Computed values

At the HSE06+D3(BJ)-ATM level, In2WO6 in P42/mnm (+2% biaxial strain in the (001) plane, other dimensions held) shows a calculated smallest direct gap of 2.858 eV.
At the HSE06@PBE level, yavapaiite-type BaGeP₂O₈ in C2/m shows a calculated smallest direct gap of 6.483 eV.
At the DFT (LDA) level, W₂SSe₃ in P3m1 (+1.5% uniaxial strain parallel to [1-100]) shows a calculated smallest direct gap of 1.154 eV.
According to HSEsol, a sheet of BiCl3 has a calculated smallest direct gap of 4.313 eV.
According to vdW-DF-cx, Li₄PCl in R-3m (under biaxial strain of -3% in the (0001) plane) has a calculated smallest direct gap of 0.604 eV.
According to DFT-r2SCAN, HgGaS2Cl in P2/m has a calculated smallest direct gap of 1.285 eV.
At the HSE03 level, Ge₇Si in Cmm2 shows a calculated smallest direct gap of 0.433 eV.
According to GW (G0W0 from PBEsol), MgAlSe2I in P2/m (+1.8% shear strain between [001] and [010]) has a calculated smallest direct gap of 2.435 eV.
At the DFT-PBEsol level, TaVMoO₈ in Cm (under biaxial strain of -2.25% in the (010) plane) shows a calculated smallest direct gap of 1.506 eV.
According to r2SCAN+rVV10, Mg₂YPO₆ in Cc (at the lattice parameters of Mg₂YVO₆) has a calculated smallest direct gap of 3.312 eV.
According to GW (G0W0 from PBEsol), monoclinic HfO2 in P21/c has a calculated smallest direct gap of 5.731 eV. In the lab, it shows a smallest direct gap of 5.61 eV (monoclinic, powder, 300 K, diffuse reflectance).
At the DFT-HSE06 level, Cd₃MgS₃Se in P3m1 shows a calculated smallest direct gap of 2.105 eV.